{"compound": "WC-type WN", "system": "under uniaxial strain of +3.6% in the [11̄00] direction", "expt.": "unstrained WN (P-6m2): volume = 10.23 Å³/atom (diffraction)", "method": "PET-MAD-S 1.6 (machine-learned potential)", "volume [Å³/atom]": 10.3}
{"compound": "Sr2LaTaO6", "space_group": "Pmm2", "method": "HSE", "calculated energy gap [eV]": 3.82}
{"compound": "SnAl₂", "space_group": "Immm", "system": "pressurized to 4 GPa", "method": "PET-OMAD-S (machine-learned potential)", "volume [Å³/atom]": 18.8}
{"compound": "SnGeSi₂O₈", "space_group": "Imm2", "system": "biaxially strained by +2.4% in the (100) plane", "method": "GGA-PBEsol", "volume [Å³/atom]": 9.7}
{"compound": "CdHgZn2S4", "space_group": "P3m1", "system": "+2% biaxial strain in the (0001) plane", "method": "r²SCAN", "volume [Å³/atom]": 23.1}
{"compound": "BaSrTi₂O₆", "space_group": "Pmm2", "system": "under uniaxial strain of +1.5% in the [100] direction", "method": "CHGNet 0.3.0 (machine-learned potential)", "volume [Å³/atom]": 13.0}
{"compound": "Cd₃Hg₂S₂Te₃", "space_group": "Cm", "system": "biaxially strained by -3% in the (001) plane", "method": "r²SCAN", "remark": "doubtful: it includes the strain energy of another functional's geometry", "E_strain [meV atom⁻¹]": 21.58}
{"compound": "rock-salt SnAs", "space_group": "Fm3̄m", "method": "PET-OMat-S (machine-learned potential)", "VRH shear modulus G [GPa]": 38.47, "Young's modulus (Voigt–Reuss–Hill average) [GPa]": 96.50, "elastic stiffness constant C11 [GPa]": 162.5, "elastic stiffness constant C12 [GPa]": 16.93, "elastic stiffness constant C44 [GPa]": 24.37, "isotropic Poisson ratio (VRH)": 0.254}